When orthorhombic TiMo2NbC4 (Pmm2, #25) is calculated with hybrid DFT (HSE06), the theoretical bandgap is 0.00 eV. We ran hybrid DFT (HSE06) on tetragonal ordered CdTe0.5S0.5 (P-4m2, #115) and found that its theoretical bandgap is 1.37 eV. When cubic Au4In7Sn (P-43m, #215) is calculated with hybrid DFT (HSE06), the theoretical bandgap is 0.00 eV. We ran r2SCAN+D3(BJ) on trigonal Cd2Al2Se5 (P-3m1, #164) (on the lattice of Mg2Al2Se5) and found that its theoretical bandgap is 1.03 eV. We ran revM11 on Hg3SSe2 (P3m1) and found that its theoretical bandgap is 3.98 eV. When Cd2ZnS2Te (P3m1) is calculated with hybrid DFT (HSE06), the theoretical bandgap is 0.55 eV. When triclinic MgSc2Se2Te2 (P1, #1) (on the lattice of MgGa2Se2Te2) is calculated with hybrid DFT (HSE06), the theoretical bandgap is 2.01 eV. When rhombohedral KGeBi (R3m, #160) (on the lattice of KGeSb) is calculated with hybrid DFT (HSE06), the theoretical bandgap is 0.44 eV. We ran TM on tetragonal Ca2Ir2ZnSi (P4mm, #99) and found that its theoretical bandgap is 0.00 eV. When orthorhombic ordered Mg0.5Zn0.5O (Pmmn, #59) is calculated with hybrid DFT (HSE06), the theoretical bandgap is 4.20 eV. As measured, Mg0.5Zn0.5O (alloy, P63mc) has a band gap of 4.5 eV (film). When monoclinic Si2GeC (Cm, #8) is calculated with DFT (r2SCAN), the theoretical bandgap is 0.00 eV. When chalcopyrite magnesium silicon arsenide (I-42d, #122) (+1.8% shear strain between [001] and [100]) is calculated with hybrid DFT (HSE06), the theoretical bandgap is 1.79 eV. In the lab, unstrained MgSiAs2 (I-42d) shows a band gap of 1.83 eV. We ran GFN1-xTB (tight binding) on tetragonal B2NP (I-42d, #122) (-2% uniaxial strain along [100]) and found that its theoretical bandgap is 3.02 eV. When triclinic CuGeF6 (P-1, #2) is calculated with DFT (PBEsol), the theoretical bandgap is 0.34 eV. When monoclinic TiW2NbC2 (Pm, #6) (on the lattice of TiTa2NbC2) is calculated with HISS, the theoretical bandgap is 0.00 eV. When tetragonal B3P2Sb (P-4m2, #115) is calculated with r2SCANh, the theoretical bandgap is 0.85 eV.